Calculated properties

Q: What does r2SCAN give for Li₂NiZnSb₂ in Pna2₁?
A: The volume is 18 Å³/atom.

Task: estimate the r2SCAN result for WMn2B4 in Immm.
Answer: volume 9 Å³/atom

Task: estimate the HSE06 result for Zn₂PCl in I4̄2d.
Answer: volume 23 Å³/atom

Task: estimate the r²SCANh result for Sr3Ge2Sb4 in Pc.
Answer: volume 33 Å³/atom

Q: What does r2SCAN give for Rb₈CrMo₇Sb₈O₄₈ in Cm?
A: The volume is 15 Å³/atom.

Q: What does r²SCAN+rVV10 give for ZnAl₄Se₃ in Pmn2₁?
A: The volume is 24 Å³/atom.

Task: estimate the r²SCAN+rVV10 result for Cd3Zn2TeSe4 in Imm2.
Answer: volume 27 Å³/atom

Task: estimate the r2SCAN result for Ba₃NTe in Cmcm.
Answer: volume 37 Å³/atom

Task: estimate the r2SCAN result for cubic SZO.
Answer: volume 14 Å³/atom
Experimentally, SrZrO3 (Pnma) has a volume of 13.79 Å³/atom (diffraction).

Q: What does r2SCAN give for Ba₂₇O₂₆(O₂) in I4/mmm?
A: The volume is 21 Å³/atom.

Q: What does r2SCAN give for Ca₂PaRu₂ in I4/mmm?
A: The volume is 24 Å³/atom.

Task: estimate the r2SCAN result for Hf₂GeSiO₈ in P1̄.
Answer: volume 10 Å³/atom

Q: What does PBEsol give for La₅ON₄ in I4/m?
A: The volume is 18 Å³/atom.

Task: estimate the r2SCAN result for RuOsSi₄ in Cmce.
Answer: volume 14 Å³/atom

Q: What does r2SCAN give for magnesium orthogermanate in Fd3̄m?
A: The volume is 10 Å³/atom.
As measured, it has a volume of 10.01 Å³/atom (diffraction).

Q: What does r2SCAN give for MgBeC in P4/nmm?
A: The volume is 9 Å³/atom.

Q: What does r²SCAN+rVV10 give for Be₃TeSe₂ in Imm2?
A: The volume is 19 Å³/atom.

Q: What does r2SCAN give for ZnAl in R-3m?
A: The volume is 15 Å³/atom.

Task: estimate the r2SCAN result for CoGa₅O₉ in P1̄.
Answer: volume 10 Å³/atom

Q: What does HSE06 give for CaBePF in P4/nmm?
A: The volume is 15 Å³/atom.

Task: estimate the r²SCAN+U result for Ba2CaCrO6 in Ima2.
Answer: volume 16 Å³/atom

Task: estimate the r2SCAN result for Sr₂HfO₄ in Pbca.
Answer: volume 15 Å³/atom

Q: What does r2SCAN give for Y₂BeSi in Amm2?
A: The volume is 22 Å³/atom.

Task: estimate the r²SCAN+rVV10 result for HoPSe₄ in P1̄.
Answer: volume 27 Å³/atom

Q: What does r²SCAN+rVV10 give for Tl2ThBr6 in C2/c?
A: The volume is 32 Å³/atom.

Task: estimate the r²SCAN+rVV10 result for BaLa₂PdPt₂ in P2₁/m.
Answer: volume 26 Å³/atom

Q: What does r2SCAN give for Zr₃₂Au₁₄C₁₆PS in P2₁/m?
A: The volume is 17 Å³/atom.

Q: What does r2SCAN give for SiC in P-6m2?
A: The volume is 10 Å³/atom.
When SiC (R3m) is measured, the volume is 10.33 Å³/atom (diffraction).

Q: What does r2SCAN give for LiYMo₆Se₈ in P1?
A: The volume is 21 Å³/atom.

Task: estimate the r2SCAN result for WRe2Ga3Si3 in Pmmn.
Answer: volume 14 Å³/atom

Q: What does r²SCAN+rVV10 give for Cs₆Tl₂YTe₄F₂₃ in P1̄?
A: The volume is 22 Å³/atom.

Task: estimate the r2SCAN result for Ti₁₇Ta₃PtAu₁₁C₁₆ in Cm.
Answer: volume 13 Å³/atom